{"compound": "Cr1 Ge1 Se1 Te1", "space_group": "#160", "method": "DFT-PBE", "volume per atom [Å³ per atom]": 23.2}
{"compound": "cubic sodium tantalate", "system": "+2% biaxial strain in the (001) plane", "method": "DFT (r2SCAN)", "remark": "doubtful", "harmonic mean of the directional hole effective masses [m_e]": 1.647}
{"compound": "matlockite (PbFCl)", "space_group": "#129", "method": "DFT (r2SCAN)", "volume per atom [Å³ per atom]": 20.4, "experiment": "volume 20.40 Å³/atom (diffraction)"}
{"compound": "intermetallic Mn₂NiZnAl₄", "space_group": "#47", "method": "DFT-PBE", "near-Fermi-level density of states (DOS, window half-width ≈ 0.2 eV) [states/eV per atom]": 0.423, "degree of spin polarisation around EF [%]": -3.20, "largest local spin magnetic moment μ_spin [μB]": 2.429}